Computed values

Compound & Space group & Functional & net spin moment [μB per atom] & expt. \\
\hline
Cs$_{2}$IrOCl$_{5}$ & Cmcm, #63 & r²SCAN+rVV10 & 0.00 & - \\
Cr(SeO$_{3}$)F & P$\bar{1}$, #2 & r²SCAN+U & 0.00 & - \\
In$_{5}$S$_{8}$ & F$\bar{4}$3m, #216 & r2SCAN meta-GGA & 0.08 & - \\
InGa$_{2}$MoO$_{6}$ & C2/c, #15 & r²SCAN+U & 0.00 & - \\
K$_{3}$NpBr$_{6}$ & P2$_{1}$/c, #14 & r²SCAN+rVV10 & 0.40 & - \\
Hf2Fe5SiB2 & P4/mbm & r2SCAN meta-GGA & 0.25 & - \\
Ti4Mn2Ga5 & P2/m & r2SCAN meta-GGA & 0.00 & - \\
Hf$_{4}$NbZn$_{5}$ & P4/mmm, #123 & r2SCAN meta-GGA & 0.00 & - \\
Sc$_{5}$Co$_{2}$Bi & I4/mcm, #140 & r2SCAN meta-GGA & 0.00 & - \\
Heusler Co2FeGe & Fm-3m & r2SCAN meta-GGA & 1.50 & saturation moment per atom = 1.425 μB (full-Heusler) \\
NbCo$_{2}$B$_{2}$ & Cmc2$_{1}$, #36 & r2SCAN meta-GGA & 0.00 & - \\
Ti$_{3}$Pd$_{4}$Sb$_{4}$ & Pm, #6 & r2SCAN meta-GGA & 0.00 & - \\
MnPt$_{5}$ & P$\bar{6}$2m, #189 & r2SCAN meta-GGA & 0.00 & - \\
MoCoIr$_{2}$ & Ama2, #40 & r2SCAN meta-GGA & 0.00 & - \\
BaMn3Ti18O38 & P-1 & r²SCAN+U & 0.18 & - \\
PuTiCl$_{6}$ & C2/m, #12 & r²SCAN+U+rVV10 & 0.75 & - \\
Sc$_{3}$HfIn$_{4}$ & Pmma, #51 & r2SCAN meta-GGA & 0.33 & - \\
Sr$_{2}$MnRh$_{3}$Sn$_{4}$ & P$\bar{4}$m2, #115 & r2SCAN meta-GGA & 0.00 & - \\
SrCo$_{3}$(P$_{2}$O$_{7}$)$_{2}$ & P2$_{1}$/c, #14 & r²SCAN+U & 0.00 & - \\
LiYb2OsO6 & P21/c & r2SCAN meta-GGA & 0.00 & - \\
CaY$_{2}$RhO$_{6}$ & P2$_{1}$/c, #14 & r2SCAN meta-GGA & 0.10 & - \\
LiCrSnCl6 & P-31c & r²SCAN+U & 0.00 & - \\
C$_{12}$H$_{8}$Cl$_{2}$FeO$_{4}$S$_{8}$ & P$\bar{1}$, #2 & r²SCAN+rVV10 & 0.00 & - \\
RbCuMnS$_{2}$ & I$\bar{4}$m2, #119 & r2SCAN meta-GGA & 0.00 & - \\